At the HSE06 level, tetragonal ordered In0.2Ga0.8N (No. 82) shows a theoretical bandgap energy of 2.4 eV. In the lab, In0.2Ga0.8N (alloy, P63mc) shows a band gap of 2.58 eV (film, 51 nm, band-edge photoluminescence peak). At the r²SCAN level, monoclinic ordered CsRbAgIn2.5Ga0.5Te6 (No. 15) shows a theoretical bandgap energy of 1.5 eV. At the HSE06 level, orthorhombic CdNaSb (No. 62) shows a theoretical bandgap energy of 0.6 eV. At the HSE06 level, tetragonal Ga3CuP2Se2 (No. 115) shows a theoretical bandgap energy of 1.6 eV. At the r²SCAN+rVV10 level, trigonal Ge4Te5 (No. 164) (NM calculation) shows a theoretical bandgap energy of 0.0 eV. According to HSE06, hexagonal Mg6Sr3Si5 (No. 176) has a theoretical bandgap energy of 0.4 eV. At the r²SCAN level, monoclinic Na2GeS3 (No. 14) shows a theoretical bandgap energy of 3.0 eV. According to r²SCAN, Cr4SiB4 (Immm) has a theoretical bandgap energy of 0.0 eV. According to r²SCAN+rVV10, tetragonal SnHgCs2Se4 (No. 121) has a theoretical bandgap energy of 1.9 eV. According to r²SCAN, cubic Ni3TiH (No. 221) has a theoretical bandgap energy of 0.0 eV. According to HSEsol, orthorhombic AlNd3S6 (No. 36) (remark: 4f levels left out) has a theoretical bandgap energy of 2.9 eV. According to HSE06, KTb2AgSe4 (Cmcm) (remark: 4f levels left out) has a theoretical bandgap energy of 1.9 eV. At the HSE06 with spin-orbit coupling level, monoclinic Bi2MgCs4 (No. 14) shows a theoretical bandgap energy of 0.6 eV. According to r²SCAN+rVV10, orthorhombic FeTeSe (No. 31) has a theoretical bandgap energy of 0.6 eV. At the HSE06 level, orthorhombic Rb4Ba3BiC4O12SeF3 (No. 25) shows a theoretical bandgap energy of 1.5 eV. At the HSE06 level, orthorhombic TiHf2O6 (No. 60) shows a theoretical bandgap energy of 5.1 eV. According to HSE06, rhombohedral BeZnTe2 (No. 160) has a theoretical bandgap energy of 2.6 eV. At the DD-r²SCANH level, rhombohedral CoBO3 (No. 167) shows a theoretical bandgap energy of 3.2 eV. At the r²SCAN level, orthorhombic Gd3Si2B2 (No. 71) shows a theoretical bandgap energy of 0.0 eV. According to PBEsol, monoclinic lanthanum dititanate has a theoretical bandgap energy of 2.9 eV. Measurements on it find an optical gap of 4.0 eV. According to DD-RSH-CAM, orthorhombic Mg7SiN6 (No. 72) has a theoretical bandgap energy of 3.4 eV. At the HSE06 level, hexagonal Al3O3N (No. 176) shows a theoretical bandgap energy of 2.7 eV. At the HSE06 level, SnP2O7 (P63/m) shows a theoretical bandgap energy of 6.3 eV. According to DD-RSH-CAM with spin-orbit coupling, 2H-zinc monosulfide has a theoretical bandgap energy of 4.1 eV. Experimentally, it has a band gap of 3.91 eV (2H, 2 K, gap at Gamma).